DFT results

1. NiFe4Ti3O12 (space group P-1): r2SCAN+U ρ 4.92 g/cm3, energy above the convex hull of competing phases 28 meV/atom
2. MgPdSi2S6 (space group C2/m): optB86b-vdW heat of formation -0.74 eV/atom
3. CdTiO3 (space group R3c), gap: HSE06, wavelength: 589, thickness: 500: an independent-particle absorption spectrum (r2SCAN, shifted to HSE06's gap) calculated offset of the absorption edge above Eg 0.04 eV, spread in the absorption edge across light polarizations 0.26 eV, absorption coefficient at 589 nm 0.00 per μm, photovoltaic efficiency limit for an absorber thickness of 500 nm 0.0 %, n(589 nm) 2.36, 589 nm birefringence 0.129
4. LiAlSnSe4 (space group I-4): r2SCAN+rVV10 heat of formation -0.87 eV/atom
5. CsPdPb (space group P4/nmm): DFT-r2SCAN heat of formation -0.31 eV/atom
6. double perovskite Ba2CdWO6: r2SCANh calculated smallest direct gap 4.56 eV, ρ 7.63 g/cm3, energy above the convex hull of competing phases -34 meV/atom
7. Li6OF4 (space group R-3m): DD-r2SCANH DD-r2SCANH minimum direct gap minus fundamental gap 0.00 eV
8. RuMo2Se4 (space group P-1): DFT-PBEsol net magnetization 0.00 μB/atom
9. CrMnFe4As2 (space group P21/m): DFT-r2SCAN calculated bandgap 0.00 eV
10. YCuW2O8 (space group P-1), temperature: 1200: PET-MAD corrected by r2SCAN, by classical dynamics mean CLTE, 300 K to 1200 K (MD, DFT-corrected potential) 8.0 ×10⁻⁶ K⁻¹
11. TaNbO5 (space group Cc): r2SCAN+rVV10 average voltage vs. Li down to 0.05 V 0.89 V, Li storage capacity down to 0.05 V 757 mAh/g, ΔV/V (Li half-cell, discharged to 0.05 V) 86 %
12. AgTaF6 (space group R-3): r2SCAN+U average volume per atom 16.2 A^3/atom; vs observed: AgTaF6 (P42/mcm): volume 14.98 Å³/atom (diffraction)
13. Rb2GeTe5 (space group I4/mcm): r2SCAN+rVV10 heat of formation -0.59 eV/atom
14. Ba2BiF (space group R-3m): DFT-r2SCAN net magnetization 0.00 μB/atom
15. Na3Nb3O6(BO3)2 (space group P31m): G₀W₀@r2SCAN, before the exciton calculated G0W0 band gap without excitonic effects 4.83 eV
16. Sc3Rh5B2 (space group P4/mbm): DFT-r2SCAN average volume per atom 13.8 A^3/atom; vs observed: volume 13.68 Å³/atom (diffraction)